Simulation summary

With DFT (r2SCAN), we obtain for Al9BO18SrZr (space group No. 173) a lattice thermal conductivity κ_a at 300 K from r2SCAN BTE calculations of 5.99 W/(m·K), a b-axis lattice thermal conductivity at 300 K from the Boltzmann transport equation with r2SCAN of 5.99 W/(m·K), a lattice contribution to the c-axis thermal conductivity at 300 K from Boltzmann transport theory at the r2SCAN level of 9.34 W/(m·K), a cutoff MFP giving half of the total lattice thermal conductivity at 300 K by the BTE with the r2SCAN meta-GGA of 55.9 nm, a lattice contribution to the thermal conductivity at 300 K (directional average, single isotope per element, r2SCAN + BTE) of 7.23 W/(m·K) and a 4ph scattering rate Γ_4ph normalised by the total rate for heat-carrying modes at 300 K (BTE with r2SCAN force constants) of 4.1 %. With DFT (r2SCAN), we obtain for orthorhombic inverse perovskite Ca3OSi (space group No. 62) a lattice thermal conductivity κ_a at 300 K from r2SCAN BTE calculations of 3.45 W/(m·K), a b-axis lattice thermal conductivity at 300 K from the Boltzmann transport equation with r2SCAN of 3.40 W/(m·K), a lattice contribution to the c-axis thermal conductivity at 300 K from Boltzmann transport theory at the r2SCAN level of 3.65 W/(m·K), a cutoff MFP giving half of the total lattice thermal conductivity at 300 K by the BTE with the r2SCAN meta-GGA of 5.0 nm, a lattice contribution to the thermal conductivity at 300 K (directional average, single isotope per element, r2SCAN + BTE) of 3.56 W/(m·K) and a 4ph scattering rate Γ_4ph normalised by the total rate for heat-carrying modes at 300 K (BTE with r2SCAN force constants) of 14.9 %. Calculations on CuHgIS (space group No. 33) with DFT (r2SCAN) yield a lattice thermal conductivity κ_a at 300 K from r2SCAN BTE calculations of 0.41 W/(m·K), a b-axis lattice thermal conductivity at 300 K from the Boltzmann transport equation with r2SCAN of 0.30 W/(m·K), a lattice contribution to the c-axis thermal conductivity at 300 K from Boltzmann transport theory at the r2SCAN level of 0.43 W/(m·K), a cutoff MFP giving half of the total lattice thermal conductivity at 300 K by the BTE with the r2SCAN meta-GGA of 10.1 nm, a lattice contribution to the thermal conductivity at 300 K (directional average, single isotope per element, r2SCAN + BTE) of 0.38 W/(m·K) and a 4ph scattering rate Γ_4ph normalised by the total rate for heat-carrying modes at 300 K (BTE with r2SCAN force constants) of 32.0 %. With DFT (r2SCAN), we obtain for O4SbY (space group No. 2) a lattice thermal conductivity κ_a at 300 K from r2SCAN BTE calculations of 6.07 W/(m·K), a b-axis lattice thermal conductivity at 300 K from the Boltzmann transport equation with r2SCAN of 6.22 W/(m·K), a lattice contribution to the c-axis thermal conductivity at 300 K from Boltzmann transport theory at the r2SCAN level of 4.39 W/(m·K), a cutoff MFP giving half of the total lattice thermal conductivity at 300 K by the BTE with the r2SCAN meta-GGA of 35.2 nm, a lattice contribution to the thermal conductivity at 300 K (directional average, single isotope per element, r2SCAN + BTE) of 5.61 W/(m·K) and a 4ph scattering rate Γ_4ph normalised by the total rate for heat-carrying modes at 300 K (BTE with r2SCAN force constants) of 7.8 %. Experiment gives ZrO2 (P42/nmc) a thermal conductivity of 2.5 W/(m K) (tetragonal, ceramic, 293 K, Y2O3-stabilised (Y-TZP)) and a thermal conductivity of 2.3 W/(m K) (TZP ceramic). With DFT (r2SCAN), we obtain for tetragonal zirconia a lattice thermal conductivity κ_a at 300 K from r2SCAN BTE calculations of 6.00 W/(m·K), a b-axis lattice thermal conductivity at 300 K from the Boltzmann transport equation with r2SCAN of 6.00 W/(m·K), a lattice contribution to the c-axis thermal conductivity at 300 K from Boltzmann transport theory at the r2SCAN level of 4.35 W/(m·K), a cutoff MFP giving half of the total lattice thermal conductivity at 300 K by the BTE with the r2SCAN meta-GGA of 2.9 nm, a lattice contribution to the thermal conductivity at 300 K (directional average, single isotope per element, r2SCAN + BTE) of 5.47 W/(m·K) and a 4ph scattering rate Γ_4ph normalised by the total rate for heat-carrying modes at 300 K (BTE with r2SCAN force constants) of 12.7 %. Calculations on BiO4Zr (space group No. 2) with DFT (r2SCAN) yield a lattice thermal conductivity κ_a at 300 K from r2SCAN BTE calculations of 2.49 W/(m·K), a b-axis lattice thermal conductivity at 300 K from the Boltzmann transport equation with r2SCAN of 2.35 W/(m·K), a lattice contribution to the c-axis thermal conductivity at 300 K from Boltzmann transport theory at the r2SCAN level of 2.16 W/(m·K), a cutoff MFP giving half of the total lattice thermal conductivity at 300 K by the BTE with the r2SCAN meta-GGA of 21.6 nm, a lattice contribution to the thermal conductivity at 300 K (directional average, single isotope per element, r2SCAN + BTE) of 2.35 W/(m·K) and a 4ph scattering rate Γ_4ph normalised by the total rate for heat-carrying modes at 300 K (BTE with r2SCAN force constants) of 7.8 %. With DFT (r2SCAN), we obtain for InAl2N3 (space group Cmc21) a lattice thermal conductivity κ_a at 300 K from r2SCAN BTE calculations of 61.09 W/(m·K), a b-axis lattice thermal conductivity at 300 K from the Boltzmann transport equation with r2SCAN of 65.11 W/(m·K), a lattice contribution to the c-axis thermal conductivity at 300 K from Boltzmann transport theory at the r2SCAN level of 64.85 W/(m·K), a cutoff MFP giving half of the total lattice thermal conductivity at 300 K by the BTE with the r2SCAN meta-GGA of 784.2 nm, a lattice contribution to the thermal conductivity at 300 K (directional average, single isotope per element, r2SCAN + BTE) of 63.88 W/(m·K) and a 4ph scattering rate Γ_4ph normalised by the total rate for heat-carrying modes at 300 K (BTE with r2SCAN force constants) of 3.0 %. Calculations on half-Heusler PtSnTi (space group No. 216) with DFT (r2SCAN) yield a lattice thermal conductivity κ_a at 300 K from r2SCAN BTE calculations of 18.57 W/(m·K), a b-axis lattice thermal conductivity at 300 K from the Boltzmann transport equation with r2SCAN of 18.57 W/(m·K), a lattice contribution to the c-axis thermal conductivity at 300 K from Boltzmann transport theory at the r2SCAN level of 18.57 W/(m·K), a cutoff MFP giving half of the total lattice thermal conductivity at 300 K by the BTE with the r2SCAN meta-GGA of 143.8 nm, a lattice contribution to the thermal conductivity at 300 K (directional average, single isotope per element, r2SCAN + BTE) of 19.06 W/(m·K) and a four-phonon contribution to the total scattering rate of heat-carrying phonons at 300 K (r2SCAN) of 4.5 %. With DFT (r2SCAN), we obtain for As7BiGa8 (space group No. 216) a lattice thermal conductivity κ_a at 300 K from r2SCAN BTE calculations of 18.58 W/(m·K), a b-axis lattice thermal conductivity at 300 K from the Boltzmann transport equation with r2SCAN of 18.58 W/(m·K), a lattice contribution to the c-axis thermal conductivity at 300 K from Boltzmann transport theory at the r2SCAN level of 18.58 W/(m·K), a cutoff MFP giving half of the total lattice thermal conductivity at 300 K by the BTE with the r2SCAN meta-GGA of 107.7 nm, a lattice contribution to the thermal conductivity at 300 K (directional average, single isotope per element, r2SCAN + BTE) of 18.83 W/(m·K) and a 4ph scattering rate Γ_4ph normalised by the total rate for heat-carrying modes at 300 K (BTE with r2SCAN force constants) of 9.0 %. With DFT (r2SCAN), we obtain for N6Ti3W (space group No. 36) a lattice thermal conductivity κ_a at 300 K from r2SCAN BTE calculations of 5.93 W/(m·K), a b-axis lattice thermal conductivity at 300 K from the Boltzmann transport equation with r2SCAN of 2.73 W/(m·K), a lattice contribution to the c-axis thermal conductivity at 300 K from Boltzmann transport theory at the r2SCAN level of 6.48 W/(m·K), a cutoff MFP giving half of the total lattice thermal conductivity at 300 K by the BTE with the r2SCAN meta-GGA of 20.5 nm, a lattice contribution to the thermal conductivity at 300 K (directional average, single isotope per element, r2SCAN + BTE) of 5.07 W/(m·K) and a 4ph scattering rate Γ_4ph normalised by the total rate for heat-carrying modes at 300 K (BTE with r2SCAN force constants) of 3.8 %. In the lab, BP (F-43m) shows a thermal conductivity of 460 W/(m K) (zincblende) and a thermal conductivity of 350 W/(m K) (300 K). With DFT (r2SCAN), we obtain for c-boron phosphide a lattice thermal conductivity κ_a at 300 K from r2SCAN BTE calculations of 470.26 W/(m·K), a b-axis lattice thermal conductivity at 300 K from the Boltzmann transport equation with r2SCAN of 470.26 W/(m·K), a lattice contribution to the c-axis thermal conductivity at 300 K from Boltzmann transport theory at the r2SCAN level of 470.26 W/(m·K), a cutoff MFP giving half of the total lattice thermal conductivity at 300 K by the BTE with the r2SCAN meta-GGA of 633.4 nm, a lattice contribution to the thermal conductivity at 300 K (directional average, single isotope per element, r2SCAN + BTE) of 523.77 W/(m·K) and a 4ph scattering rate Γ_4ph normalised by the total rate for heat-carrying modes at 300 K (BTE with r2SCAN force constants) of 2.0 %. As measured, TiNiSn (F-43m) has a thermal conductivity of 8 W/(m K) (half-Heusler, polycrystal, 298 K, approximate, total, arc melted and annealed, steady state) and a thermal conductivity of 9.3 W/(m K) (300 K). Calculations on half-Heusler titanium nickel tin (space group No. 216) with r²SCAN+rVV10 yield a lattice thermal conductivity κ_a at 300 K from r2SCAN BTE calculations of 18.60 W/(m·K), a b-axis lattice thermal conductivity at 300 K from the Boltzmann transport equation with r2SCAN of 18.60 W/(m·K), a lattice contribution to the c-axis thermal conductivity at 300 K from Boltzmann transport theory at the r2SCAN level of 18.60 W/(m·K), a cutoff MFP giving half of the total lattice thermal conductivity at 300 K by the BTE with the r2SCAN meta-GGA of 107.2 nm, a lattice contribution to the thermal conductivity at 300 K (directional average, single isotope per element, r2SCAN + BTE) of 19.69 W/(m·K) and a 4ph scattering rate Γ_4ph normalised by the total rate for heat-carrying modes at 300 K (BTE with r2SCAN force constants) of 3.1 %. With r²SCAN+rVV10, we obtain for Al2AsCuSe2 (space group No. 119) a lattice thermal conductivity κ_a at 300 K from r2SCAN BTE calculations of 10.83 W/(m·K), a b-axis lattice thermal conductivity at 300 K from the Boltzmann transport equation with r2SCAN of 10.83 W/(m·K), a lattice contribution to the c-axis thermal conductivity at 300 K from Boltzmann transport theory at the r2SCAN level of 5.22 W/(m·K), a cutoff MFP giving half of the total lattice thermal conductivity at 300 K by the BTE with the r2SCAN meta-GGA of 90.2 nm, a lattice contribution to the thermal conductivity at 300 K (directional average, single isotope per element, r2SCAN + BTE) of 9.10 W/(m·K) and a 4ph scattering rate Γ_4ph normalised by the total rate for heat-carrying modes at 300 K (BTE with r2SCAN force constants) of 17.3 %. Calculations on Ba2O7Si2Zn (space group No. 15) with DFT (r2SCAN) yield a lattice thermal conductivity κ_a at 300 K from r2SCAN BTE calculations of 3.50 W/(m·K), a b-axis lattice thermal conductivity at 300 K from the Boltzmann transport equation with r2SCAN of 2.77 W/(m·K), a lattice contribution to the c-axis thermal conductivity at 300 K from Boltzmann transport theory at the r2SCAN level of 3.59 W/(m·K), a cutoff MFP giving half of the total lattice thermal conductivity at 300 K by the BTE with the r2SCAN meta-GGA of 38.1 nm, a lattice contribution to the thermal conductivity at 300 K (directional average, single isotope per element, r2SCAN + BTE) of 3.20 W/(m·K) and a 4ph scattering rate Γ_4ph normalised by the total rate for heat-carrying modes at 300 K (BTE with r2SCAN force constants) of 6.6 %. Calculations on La3ScO6 (space group R-3) with DFT (r2SCAN) yield a lattice thermal conductivity κ_a at 300 K from r2SCAN BTE calculations of 5.57 W/(m·K), a b-axis lattice thermal conductivity at 300 K from the Boltzmann transport equation with r2SCAN of 5.57 W/(m·K), a lattice contribution to the c-axis thermal conductivity at 300 K from Boltzmann transport theory at the r2SCAN level of 4.90 W/(m·K), a cutoff MFP giving half of the total lattice thermal conductivity at 300 K by the BTE with the r2SCAN meta-GGA of 67.4 nm, a lattice contribution to the thermal conductivity at 300 K (directional average, single isotope per element, r2SCAN + BTE) of 5.35 W/(m·K) and a 4ph scattering rate Γ_4ph normalised by the total rate for heat-carrying modes at 300 K (BTE with r2SCAN force constants) of 2.9 %. With DFT (r2SCAN), we obtain for spinel MgTe4Y2 a lattice thermal conductivity κ_a at 300 K from r2SCAN BTE calculations of 3.87 W/(m·K), a b-axis lattice thermal conductivity at 300 K from the Boltzmann transport equation with r2SCAN of 3.87 W/(m·K), a lattice contribution to the c-axis thermal conductivity at 300 K from Boltzmann transport theory at the r2SCAN level of 3.87 W/(m·K), a cutoff MFP giving half of the total lattice thermal conductivity at 300 K by the BTE with the r2SCAN meta-GGA of 123.5 nm, a lattice contribution to the thermal conductivity at 300 K (directional average, single isotope per element, r2SCAN + BTE) of 3.93 W/(m·K) and a 4ph scattering rate Γ_4ph normalised by the total rate for heat-carrying modes at 300 K (BTE with r2SCAN force constants) of 11.5 %.